DFT results

When InAl2PAs2 (Imm2, orthorhombic) is calculated with GW (G₀W₀@PBE), the calculated smallest direct gap is 2.094 eV.

We ran LDA on cubic PbZrO3 (Pm-3m) and found that its calculated smallest direct gap is 2.342 eV.

We ran PBEsol on the rubidium calcium hydride Rb2CaH4 (I4/mmm, tetragonal) ((110)-plane biaxial strain: -1%) and found that its calculated smallest direct gap is 3.103 eV.

When LiZnP (F-43m) (+1% uniaxial strain along [001], other dimensions held) is calculated with HSE06@PBE, the calculated smallest direct gap is 2.590 eV.

Measurements on BiTaO4 (P-1) find a band gap of 3.06 eV (powder, UV-vis diffuse reflectance). When the bismuth tantalum oxide BiTaO4 (I41/a, tetragonal) is calculated with PBEsol0, the calculated smallest direct gap is 5.330 eV.

Experiment gives Ga2O3 (R-3c) a smallest direct gap of 5.3 eV (α (corundum)). When α-Ga2O3 (R-3c) is calculated with HSE06@PBE, the calculated smallest direct gap is 4.602 eV.

Experimentally, unstrained CaMoO4 (I41/a) has a band gap of 3.87 eV (powder, optical band gap). We ran r2SCAN on scheelite-type CaMoO4 (ε_biax = -1.5% in the (001) plane, all other strains zero) and found that its calculated smallest direct gap is 3.797 eV.

When the molybdenum sulfide MoS2 (R3m, rhombohedral) (in the MoSe2 lattice) is calculated with LDA (VWN), the calculated smallest direct gap is 1.322 eV.

In experiments on unstrained GaInO3 (β-Ga2O3 type, C2/m), the band gap is 3.3 eV (approximate). We ran r2SCAN on the gallium indium oxide GaInO3 (R-3c, rhombohedral) (in the ScInO3 lattice) and found that its calculated smallest direct gap is 1.033 eV.

When Pb2SnCd2Se5 (R3m) (on the lattice of Pb2SnCd2S5) is calculated with PW91 (remark: doubtful: the gap is so narrow that the bands may be crossed or inverted), the calculated smallest direct gap is 0.310 eV.

In the lab, In0.5Ga0.5P (alloy, F-43m) shows a band gap of 1.98 eV. We ran PBEsol on CuAu-type In0.5Ga0.5P and found that its calculated smallest direct gap is 0.902 eV.

When Na2Ge2Se5 (Cmcm, orthorhombic) (-2.4% uniaxial deformation along [010]) is calculated with HSE06, the calculated smallest direct gap is 2.642 eV.

We ran r2SCAN on a two-dimensional crystal of thallium iodide TlI (in-plane ε_xx = ε_yy = +2%) and found that its calculated smallest direct gap is 3.281 eV.

We ran GLLB-SC on a two-dimensional crystal of tin selenide SnSe and found that its calculated smallest direct gap is 1.385 eV.

We ran rev-vdW-DF2 on ZnGeO2 (P4/nmm, tetragonal) (in the SnGeO2 lattice) and found that its calculated smallest direct gap is 2.133 eV.

As measured, unstrained Ta2O5 (Amm2) has a band gap of 4.0 eV (powder, diffuse reflectance). We ran optB86b-vdW on Ta2O5 (Cmmm) (+2% uniaxial strain along [010], other dimensions held) and found that its calculated smallest direct gap is 2.849 eV.

When Ba2LuTaO6 (Fm-3m) is calculated with HSE06, the calculated smallest direct gap is 5.027 eV.

When the cesium potassium yttrium fluoride Cs2KYF6 (Fm-3m, cubic) is calculated with r2SCAN, the calculated smallest direct gap is 7.579 eV.

When KSr2AsI2 (P-6m2, hexagonal) (in the RbSr2AsI2 lattice) is calculated with GW (G₀W₀@PBE), the calculated smallest direct gap is 1.673 eV.

When the cesium zinc tin telluride Cs6ZnSnTe6 (Cm, monoclinic) is calculated with PBE0@PBE, the calculated smallest direct gap is 2.647 eV.

We ran PBE+D3(BJ) on CdZnP2S6 (C2, monoclinic) ((001)-plane biaxial strain: -1%) and found that its calculated smallest direct gap is 2.521 eV.

In experiments on SiO2 (P42/mnm), the optical gap is 8.75 eV (single crystal, 290 K, optical absorption threshold). We ran HSE06 on coesite (SiO2) and found that its calculated smallest direct gap is 7.824 eV.

We ran r2SCAN on the aluminum gallium magnesium oxide AlGaMgO4 (R3m, rhombohedral) and found that its calculated smallest direct gap is 3.674 eV.

We ran PBEsol+D3(BJ) on a two-dimensional crystal of Sb2SSeI2 (in-plane ε_xx = ε_yy = +3%) and found that its calculated smallest direct gap is 1.540 eV.